Calculated properties

Crystal & Symmetry & Theory & Result & lab value \\
\hline
rhombohedral Ba$_{5}$La$_{3}$Se$_{8}$ & R$\bar{3}$m & DFT (r2SCAN) & V/N 32.9 Å^3/atom & - \\
CoC6H2O4N2·4H2O & P-1 & r2SCAN+rVV10 & G 12 GPa; E 31 GPa & - \\
NaYZn2F8 & I422 & DFT (r2SCAN) & V/N 12.3 Å^3/atom & - \\
hexagonal Zn$_{2}$Mo$_{3}$O$_{8}$ & P6$_{3}$mc & hybrid DFT (HSE06) & formation energy -1.84 eV/atom & - \\
berlinite (aluminium orthophosphate) & - & hybrid DFT (HSE06) & calculated E$_{g}$^dir 7.80 eV & - \\
La3BiO6 & P21/m & DFT (r2SCAN) & mean discharge potential against lithium with a lower cut-off of 1.5 V 1.81 V; specific capacity Q for Li at potentials ≥ 1.5 V 111 mAh/g; ΔV/V (Li half-cell, discharged to 1.5 V) 20 %; theoretical Bi redox share of the capacity, assuming full reduction 100 % & - \\
(110) tetragonal In$_{2}$BiP surface & I$\bar{4}$2d & r2SCAN+rVV10 & ionization potential (IP) 4.79 eV & - \\
NiSeO4 & Cmcm & r2SCAN+DMFT at 600 K & magnetic-ion share of the DMFT DOS at the gap edge where that share is smaller (0 if gapless or if a wide band sets the gap) 0.00 % & - \\
rhombohedral ZnInPSe & R3m & hybrid DFT (HSE06) & calculated E$_{g}$^dir 1.76 eV; bandgap calculated with spin–orbit coupling (SOC) 1.70 eV & - \\
(101) orthorhombic PmCu surface & Cmcm & DFT (r2SCAN) & surface energy γ 1.07 J/m2 & - \\
Ni6AlSi & P4/mmm & DFT (r2SCAN) & largest local moment 0.26 μ_B; saturation magnetisation μ_0M_s 0.17 T; absolute DOS spin polarization at E$_{F}$ 72 %; ferromagnetic stabilization energy relative to the lowest competing magnetic order 11 meV per magnetic atom & - \\
lautite (CuAsS) & - & r2SCAN+rVV10 & formation energy -0.24 eV/atom & formation enthalpy -64.3 kJ/mol, or -0.222 eV per atom (at 298 K, by electromotive force measurements) \\